Computed values

Calculations on AlTa6W5 (Immm, orthorhombic) with PET-OMat-S (machine-learned potential) yield a lowest ω_opt(Γ) (< 0 if imaginary) of 98.91 cm⁻¹.

Calculations on BMg3N3 (P4/mmm, tetragonal) with HSE06 hybrid DFT yield an atomic volume of 10.6 Å³ per atom. When BMg3N3 (P63/mmc) is measured, the volume is 12.46 Å³/atom (diffraction).

With DFT (PBEsol), we obtain for the (11-20) Cl6Cr2In surface (P-31m, trigonal) (d_slab = 9.3 Å) (remark: doubtful: the gap is so narrow that the bands may be crossed or inverted) a theoretical energy band gap of 0.02 eV.

Calculations on a neutral Ru_Cu center in CuNiRu2 (P4/mmm, tetragonal) (36-atom host supercell, chemical potentials taken from the elemental phases) with r2SCAN meta-GGA yield a ΔE_f of -0.22 eV.

With PET-OMat-S (machine-learned potential), we obtain for a Cu_Pt center in Ga2Ni5Pt (I4/mmm, tetragonal) (substituted fraction x = 1/4) a substitutional energy of 0.35 eV.

Calculations on Ge2NaPd3 (Imma, orthorhombic) with DFT (PBEsol) yield a density of states within about 0.4 eV of the Fermi energy of 0.265 states/eV per atom.

Calculations on In substituting for Al in MoCuAl2 (P4/mmm) (6.25% In) with HSE06 hybrid DFT yield a density of states within about 0.4 eV of the Fermi energy of 0.239 states/eV per atom, a spin polarization near the Fermi level of 29.11 % and a largest local magnetic moment (spin contribution) of 0.669 Bohr magnetons.

Calculations on a Hf_V center (site 1 of 4) in Ti3V8Zr (P3m1, trigonal) (substituted fraction x = 1/24) with r2SCAN meta-GGA yield a lattice parameter a of 5.100 Å, a c-axis length of 8.190 Å, an average nearest-neighbor distance at the 6-coordinate dopant site of 2.662 Å and a relative change in volume per atom of 1.588 %.